Computed values

[PBE] ZrSi2N4 (Pm, No. 6): average distance d_avg from Zr to the 4 nearest atoms = 2.028 Å
[HSE06@PBE] SnGeSeTe (Pm, No. 6): calculated smallest direct gap = 0.867 eV
[PBE] VCrPt4 (C2/m), (100) surface, 16.8 Å film (remark: not the ground state): density of states within about 0.2 eV of the Fermi energy = 0.933 states/eV per atom, spin polarization near the Fermi level = 19.63 %, max. atomic spin moment m_s = 2.991 Bohr magnetons
[LDA] TaNbCN (R3m, No. 160): unit-cell parameter a = 3.113 Å, lattice constant c = 15.28 Å
[r2SCAN] WSTe (P6_3mc, No. 186), two-dimensional (2D) nanosheet, 3L (remark: doubtful): work function Φ = 3.08 eV
[LDA] GeSc2S4 (I-4m2, No. 119) (remark: doubtful: the gap is so narrow that the bands may be crossed or inverted): calculated energy band gap = 0.12 eV
[PBE+D3(BJ)] WMoS2Te2 (Cm, No. 8) (remark: doubtful): electron band mass = 0.56 m_e
[HSE06] Sr2ZrTiO6 (I4/m): calculated energy band gap = 4.21 eV
[LDA] (11-20)-oriented MgBe2As2 surface (P-3m1, No. 164), 3.8 Å slab: valence band maximum below the vacuum level = 5.53 eV
[LDA] (010)-oriented MoP2 surface (Cmc2_1, No. 36), 11.1 Å slab: work function Φ = 5.08 eV
[PBEsol] Ti3Si3N8 (P-6, No. 174), titanium-site gallium, 1/6 substitution: ΔE_sub = 3.60 eV
[LDA] InGa3As4 (Amm2), Zn substituting for In, 1 in 4 (remark: doubtful: it includes the strain energy of another functional's geometry): ΔE_sub = 0.28 eV
[PBEsol] (11-20)-oriented Ni2GaAl2 surface (P3m1, No. 156), 8.0 Å slab: γ_surf = 1.76 J m⁻²
[r²SCAN0] WMoSe4 (P-6m2, No. 187), at a (0001) biaxial strain of +2.4%: calculated max. energy gap near E_F = 1.948 eV, calculated energy separation between the highest filled and lowest empty states = 1.948 eV; vs measured: Mo0.5W0.5Se2 (monolayer, P63/mmc): optical gap = 1.57 eV (monolayer, 300 K, photoluminescence)
[PBEsol] B2AlP2As (P3m1), (11-20) surface, 7.0 Å film: valence band maximum below the vacuum level = 5.41 eV
[PBEsol] LaSbTe (P4/nmm, No. 129): volume per atom = 30.1 A^3/atom
[PBE] InGa2Al2PAs4 (Cm): electron band mass = 0.06 m_e
[PBE] alpha-MoCl3 (C2/m), neutral Mo vacancy, 32-atom cell: net μ_spin per cell = 0.001 Bohr magnetons, max. atomic spin moment m_s = 1.758 Bohr magnetons
[PBE] W, (110) film, about 11 Å thick, with Nb for the outermost W: mean nearest-neighbour distance = 2.752 Å, vertical distance between the top and bottom atoms = 9.060 Å, first-neighbor distance from a substitutional site to the film's host atoms = 2.787 Å
[PBEsol] Ni2TlS2 (I4/mmm, No. 139): density of states within about 0.2 eV of the Fermi energy = 0.881 states/eV per atom
[PBE] GaSe, sheet: EA = 4.03 eV
[PBE] (010)-oriented Li2TaNbO6 surface (Amm2, No. 38), 6.6 Å slab: mean nearest-neighbour distance = 1.878 Å, vertical distance between the film's topmost and bottommost nuclei = 6.133 Å, shortest nearest-neighbor distance = 1.826 Å
[PBEsol] AlVSe4 (I-4, No. 82), neutral aluminum on the vanadium site, +1.2% biaxial strain in the (001) plane, 30-atom supercell (remark: doubtful: the moment doesn't fit the electron count, so bands are partly filled on this k-mesh): net μ_spin per cell = 1.645 Bohr magnetons, max. atomic spin moment m_s = 0.149 Bohr magnetons
[LDA] (100)-oriented ZrTiSi2 surface (Pmn2_1, No. 31), 7.4 Å slab: density of states within about 0.2 eV of the Fermi energy = 0.615 states/eV per atom